Simulation summary

At the PET-MAD-S 1.6 (machine-learned potential) level, TlWCs₂F₆ (Fm3̄m, cubic) shows an atomic volume of 20.6 Å³/atom. According to EAM (force field), CuNi (Cmmm, orthorhombic) has an atomic volume of 11.6 Å³/atom. At the MACE-MPA-0 (machine-learned potential) level, Hf2WC3 (I4/mmm) shows an atomic volume of 11.7 Å³/atom. As measured, unstrained Sn (Fd-3m) has a volume of 34.19 Å³/atom (diffraction). According to GFN1-xTB (tight binding), α-Sn (Fd-3m) (-0.5% biaxial strain in the (111) plane) has an atomic volume of 34.2 Å³/atom. At the PBE level, TaPb₂ScO₆ (P4/mmm, tetragonal) shows an atomic volume of 13.8 Å³/atom. According to r2SCAN, ordered Ge₀.₅Si₀.₅O₂ (P3̄m1, trigonal) has an atomic volume of 19.0 Å³/atom. According to PBEsol+D3, Sb4SeTe5 (Cm) (at 1 GPa) has an atomic volume of 29.5 Å³/atom. According to GFN1-xTB (tight binding), ordered W₀.₇₅Mo₀.₂₅S₂ (P6̄m2, hexagonal) (under an applied pressure of 6 GPa) has an atomic volume of 15.8 Å³/atom.